DFT results

With DFT-HSE06, we obtain for orthorhombic ZnSb in Pbca a theoretical Eg^dir of 0.98 eV.
With DFT-HSE06, we obtain for gamma-Ag₂WO₄ in Fd-3m a theoretical Eg^dir of 3.37 eV. Measurements on it find a band gap of 3.21 eV (powder, diffuse reflectance).
With r²SCAN0, we obtain for Ba₂SmInSe₅ in Cmc2₁ (remark: 4f levels left out) a theoretical Eg^dir of 2.98 eV.
Calculations on CdGeP₂ chalcopyrite with DFT-PBEsol yield a theoretical Eg^dir of 0.82 eV. In the lab, it shows a band gap of 1.8 eV.
Calculations on alpha-BeH₂ in Ibam with PBE0 yield a theoretical Eg^dir of 7.40 eV.
Calculations on AuCl3 in P21/c with r²SCAN+D3 yield a theoretical Eg^dir of 1.51 eV.
With LC-ωPBE, we obtain for CsBiGeS4 in P21/c (on the r2SCAN+rVV10 structure) a theoretical Eg^dir of 7.27 eV.
With HSEsol, we obtain for phase II CsNO₃ a theoretical Eg^dir of 5.59 eV.
With HISS, we obtain for K3SmAs2S8 in C2/c (on the r2SCAN+rVV10 structure) (remark: 4f levels left out) a theoretical Eg^dir of 3.38 eV. Experimentally, K3SmAs2S8 (C2/c) has a band gap of 2.2 eV (UV/vis/NIR spectroscopy).
Calculations on Rb₄Ge(P₂S₆)₂ in C2/c (structure relaxed with r2SCAN+rVV10) with G₀W₀@HSE06 yield a theoretical Eg^dir of 4.29 eV.
Calculations on cubic Hf₃N₄ with HSE06, corrected for spin-orbit coupling yield a theoretical Eg^dir of 1.83 eV. As measured, it has a band gap of 1.8 eV (cubic Th3P4 type, nearly direct; spectroscopy combined with theory, soft X-ray spectroscopy).
With optB88-vdW, we obtain for elpasolite Cs₂NaFeCl₆ a theoretical Eg^dir of 0.77 eV. In the lab, it shows an optical gap of 2.48 eV (at 90 K, by optical absorption, on a single crystal).